Computed values

| Compound | Space group | observed | Functional | Result |
|---|---|---|---|---|
| LiAl2TaN4 | I-4 | - | DFT (r2SCAN) | magnetic moment 0.00 μ_B/atom |
| PV3 | I-4, tetragonal | - | DFT (r2SCAN) | volume per atom 12.7 Å³ per atom |
| F2O6V2Zr | P-3m1, trigonal | - | DFT (r2SCAN) | electronic dielectric constant 3.45; lowest Γ-point optical vibrational wavenumber 32 cm⁻¹; top of the phonon spectrum at Γ with the LO–TO correction applied 1031 cm⁻¹; largest principal Born effective charge of Zr 8.18 e; highest principal index of refraction 1.95 |
| AgI5PdRb2 | P4/mmm, tetragonal | - | r²SCAN+rVV10 | conduction-band density of states effective mass 0.22 m0; m*e along the lightest axis 0.22 m0; m*e along the heaviest axis 0.24 m0; CB to CB+1 separation ΔE at the CBM k-point 4.30 eV; DOS effective mass md* for holes 0.66 m0; minimum eigenvalue of the hole effective-mass tensor 0.26 m0 |
| ε-Fe2N | - | - | r²SCAN, from the Fermi surface | average plasma frequency 2.69 eV |
| ClGaTe | P1, triclinic | - | HISS | calculated HISS band gap 3.67 eV; offset of the lowest direct gap above the band gap calculated with HISS 0.21 eV |
| rutile GeO2 | P42/mnm, tetragonal | highest zone-centre phonon 870 cm⁻¹ (rutile, single crystal, nonpolarized backscattering Raman) | PBEsol, harmonic | minimum PBEsol ω_opt at Γ (< 0 if imaginary) 148 cm⁻¹; highest zone-centre vibrational frequency in PBEsol neglecting LO–TO splitting 817 cm⁻¹; PBEsol frequency of the softest cell-doubling mode (negative values denote imaginary modes) 127 cm⁻¹; most negative imaginary-mode wavenumber calculated with the PBEsol functional (0 if none) 0 cm⁻¹; PBEsol highest phonon frequency ω_max 817 cm⁻¹; mean vibrational frequency calculated with the PBEsol functional 434 cm⁻¹ |
| BaHf2PbS6 | Pmn21, orthorhombic | - | hybrid DFT (HSE06) | calculated band gap Eg 1.87 eV |